Experiment gives WO3 (P21/c) a formation enthalpy of -842.9 kJ/mol. At the r2SCAN+U level, WO3 [Cc, No. 9] shows a formation enthalpy of -2.17 eV/atom.
At the r2SCAN+U+rVV10 level, Ni2TiRe2TeO14 [P3, No. 143] shows a formation enthalpy of -1.76 eV/atom.
At the r2SCAN+rVV10 level, VSbO5 [P212121] shows a formation enthalpy of -2.01 eV/atom.
At the r²SCAN level, MoPt5Si [P4/mmm] shows a formation enthalpy of -0.45 eV/atom.
Experimentally, SiO2 (α-tridymite) has a formation enthalpy of -909.06 kJ/mol, or -3.1406 eV/atom (298 K). According to r²SCAN, SiO2 [R-3c] has a formation enthalpy of -2.91 eV/atom.
At the r2SCAN+rVV10 level, SrBi2O4 [Pbam, No. 55] shows a formation enthalpy of -1.79 eV/atom.
At the HSE level, thortveitite-type Mg2As2O7 shows a formation enthalpy of -1.94 eV/atom.
According to r2SCAN+rVV10, AgBeGaTe3 [P212121, No. 19] has a formation enthalpy of -0.29 eV/atom.
At the r2SCAN+rVV10 level, NiAs-type PtBi shows a formation enthalpy of -0.27 eV/atom.
According to r2SCAN+rVV10, RbNa2TaP8 [P4/nnc, No. 126] has a formation enthalpy of -0.39 eV/atom.
At the r²SCAN level, CoRuAlSi [Pmma] shows a formation enthalpy of -0.62 eV/atom.
At the r²SCAN level, ZnAlVO5 [Pnnm, No. 58] shows a formation enthalpy of -2.50 eV/atom.
At the r²SCAN level, NaCaVO4 [Cmcm, No. 63] shows a formation enthalpy of -2.84 eV/atom.
At the r2SCAN+rVV10 level, LiBiS2 [C2/c] shows a formation enthalpy of -0.87 eV/atom.
At the r²SCAN level, LaScGe [Pnma, No. 62] shows a formation enthalpy of -0.82 eV/atom.
At the r²SCAN level, Na3Ti14N18 [C2/m] shows a formation enthalpy of -1.61 eV/atom.
According to r2SCAN+rVV10, Mg6GeTe8 [P-42m] has a formation enthalpy of -0.80 eV/atom.
At the r2SCAN+U level, Ge7V3O20 [Cmmm, No. 65] shows a formation enthalpy of -2.08 eV/atom.
According to r2SCAN+rVV10, ZrIr2SnSb2 [P-4m2, No. 115] has a formation enthalpy of -0.65 eV/atom.
According to r²SCAN, V3Ga2C2 [P63/mmc, No. 194] has a formation enthalpy of -0.53 eV/atom.
According to r2SCAN+U, Mg2Ni2Ta2O9 [P-3c1] has a formation enthalpy of -2.67 eV/atom.
According to r²SCAN, Mg4Ir7As6 [Im-3m, No. 229] has a formation enthalpy of -0.50 eV/atom.
At the DFT-LDA level, Rb2BaSiO4 [C2/m, No. 12] shows a formation enthalpy of -2.71 eV/atom.
According to r²SCAN, K2Li2TiO4 [P21/c] has a formation enthalpy of -2.43 eV/atom.
At the r²SCAN level, TiTa4N5 [R-3m, No. 166] shows a formation enthalpy of -1.45 eV/atom.
As measured, ZnSnP2 (I-42d) has a formation enthalpy of -86.6 kJ/mol. According to r²SCAN, ZnSnP2 [Cm, No. 8] has a formation enthalpy of -0.25 eV/atom.
According to r²SCAN, Ag2B4O7 [P31m, No. 157] (no spin) has a formation enthalpy of -1.94 eV/atom.
According to r2SCAN+D4, Ta5SeS2 [Pm, No. 6] has a formation enthalpy of -0.69 eV/atom.
At the r²SCAN level, CsMgBi [P4/nmm, No. 129] shows a formation enthalpy of -0.63 eV/atom.
At the r²SCAN level, Ni45IrTe32 [Pm, No. 6] shows a formation enthalpy of -0.15 eV/atom.
At the r²SCAN level, LiSbS2 [Pnma, No. 62] shows a formation enthalpy of -0.79 eV/atom.
At the r²SCAN level, V6WRu [P4/mmm, No. 123] shows a formation enthalpy of -0.20 eV/atom.